Task: estimate the rev-vdW-DF2 result for germanium difluoride (Pnma) (under uniaxial strain of +3% in the [010] direction).
Answer: volume 16.2 Å³/atom
In the lab, unstrained GeF2 (P212121) shows a volume of 16.73 Å³/atom (diffraction).

Task: estimate the Tersoff (force field) result for GeSi9 (R3m) (+1.6% uniaxial strain along [0001]).
Answer: volume 20.5 Å³/atom

Task: estimate the DFT (PBEsol) result for gold.
Answer: volume 17.1 Å³/atom
When it is measured, the volume is 16.96 Å³/atom (diffraction).

Task: estimate the SevenNet-0 (machine-learned potential) result for anhydrite (calcium sulfate).
Answer: volume 13.2 Å³/atom
In the lab, it shows a volume of 12.71 Å³/atom (diffraction).

Q: What does DFT (PBE) give for Pb2In2O5 (Ima2)?
A: The volume is 16.9 Å³/atom.

Q: What does DFT (PBE) give for indium(I) iodide (P63/mmc)?
A: The volume is 53.9 Å³/atom.
In the lab, InI (Cmcm) shows a volume of 37.20 Å³/atom (diffraction).

Task: estimate the EAM (force field) result for TiW (Pm-3m) (-2.4% uniaxial strain along [111]).
Answer: volume 16.4 Å³/atom

Q: What does DFT (PBE) give for C15 ZrZn2 (Fd-3m)?
A: The volume is 16.9 Å³/atom.
Experimentally, it has a volume of 16.86 Å³/atom (diffraction).

Q: What does DFT (PBEsol) give for WTiSi2 (Pmm2) (-1% (001) biaxial strain)?
A: The volume is 14.3 Å³/atom.

Q: What does PBE+D3(BJ) give for Bi3InS3Se3 (R3m)?
A: The volume is 26.0 Å³/atom.

Q: What does PBE+D3 give for Bi3Sb (Pm)?
A: The volume is 34.6 Å³/atom.

Task: estimate the MACE-MPA-0+D3(BJ) (machine-learned potential) result for SnPtS4 (C2/m) (+1% biaxial strain in the (100) plane).
Answer: volume 20.6 Å³/atom

Task: estimate the AM05 result for PtNi3Ge2Si2 (Pm) (+2.4% (100) biaxial strain).
Answer: volume 13.6 Å³/atom

Task: estimate the DFT (PBEsol) result for Cs2AgYCl6 (Fm-3m) (+2% (001) biaxial strain).
Answer: volume 30.1 Å³/atom

Task: estimate the DFT (PBEsol) result for KSrFe4As4 (C2/m) (under uniaxial strain of -0.5% in the [001] direction).
Answer: volume 18.1 Å³/atom

Task: estimate the DFT (PBE) result for V6Ni16GeSi6 (Fm-3m).
Answer: volume 11.7 Å³/atom

Q: What does DFT (LDA) give for B2 WMo (Pm-3m)?
A: The volume is 15.2 Å³/atom.

Task: estimate the MACE-MPA-0+D3(BJ) (machine-learned potential) result for ordered AlSb0.25As0.75 (P-43m) (+1.5% (001) biaxial strain).
Answer: volume 24.2 Å³/atom

Task: estimate the r2SCAN+rVV10 result for GeSi2O6 (C222).
Answer: volume 14.4 Å³/atom

Q: What does DFT (r2SCAN) give for PdCoNi2 (F-43m)?
A: The volume is 12.1 Å³/atom.

Task: estimate the DFT (LDA) result for GeSi7 (Amm2) (-1% biaxial strain in the (100) plane).
Answer: volume 19.5 Å³/atom

Q: What does PET-OMAD-S (machine-learned potential) give for ordered CsSn0.5Ge0.5I3 (P4/m) (under uniaxial strain of -2% in the [100] direction)?
A: The volume is 42.1 Å³/atom.

Q: What does PET-OMAD-S+D3(BJ) (machine-learned potential) give for ordered In0.125Ga0.875Se0.5S0.5 (Cm) (under uniaxial strain of -2% in the [010] direction)?
A: The volume is 21.9 Å³/atom.

Q: What does DFT (PBEsol) give for RhCu (R-3m)?
A: The volume is 12.7 Å³/atom.

Q: What does DFT (PBE) give for WVO4 (Cmmm)?
A: The volume is 10.9 Å³/atom.

Q: What does CHGNet 0.3.0 (machine-learned potential) give for ordered InP0.5Sb0.5 (R3m) (under 2 GPa pressure) (remark: doubtful: it relaxed to a cell whose proportions differ from the given one's by over 8%)?
A: The volume is 29.2 Å³/atom.

Task: estimate the rigid-ion Morse (force field) result for ilmenite-type magnesium metagermanate.
Answer: volume 9.9 Å³/atom
Measurements on it find a volume of 9.67 Å³/atom (diffraction).

Q: What does PET-OMat-S+D3(BJ) (machine-learned potential) give for vanadium(II) chloride (C2/m) (remark: doubtful: it relaxed to a cell whose proportions differ from the given one's by over 8%)?
A: The volume is 20.8 Å³/atom.

Q: What does EAM (force field) give for Ni3Fe (P2/m)?
A: The volume is 10.5 Å³/atom.
As measured, Ni3Fe (Pm-3m) has a volume of 11.14 Å³/atom (diffraction).

Q: What does DFT (PBE) give for LaRe2SiC (Cmcm)?
A: The volume is 16.7 Å³/atom.

Q: What does DFT (PBE) give for CdPb4Se5 (I-4m2)?
A: The volume is 38.5 Å³/atom.

Task: estimate the SevenNet-l3i5 (machine-learned potential) result for Ba2TiSnO6 (Fm-3m).
Answer: volume 13.9 Å³/atom